First-principles data

Crystal; Space group; Theory; Remark; Result; measured
Re7CN2; P3m1, no. 156; DFT-r2SCAN; -; calculated band gap 0.0 eV; -
MgV4O8; Imm2; DFT-HSE06; -; energy of formation -2.7 eV per atom; -
Ti6InGa; Fm-3m, no. 225; DFT-r2SCAN; the magnetic order is undecided; "largest atomic moment 0.63 μB; magnetisation 0.00 T; size of the spin polarisation at Fermi level 0.00 %; lead of parallel spins over the best other order -1 meV per magnetic atom"; -
Ga3SiCN3; Pm, no. 6; DFT-r2SCAN; -; net moment 0.0 μB per atom; -
KCuC2; P4/mmm; DFT-r2SCAN; -; volume 22 Å³ per atom; KCuC2 (P42/mmc): volume = 22.92 Å³/atom (diffraction)
(011) YAu3 surface; Pmmn, no. 59; DFT-r2SCAN; -; work function 4.7 eV; -
ScGa3O6; Cm, no. 8; DFT-r2SCAN; -; "density 5.22 g/cm³; cohesive energy 5.47 eV/atom"; -
Cd2Al6Te11; P1, no. 1; DFT-HSE06; -; calculated band gap 2.4 eV; -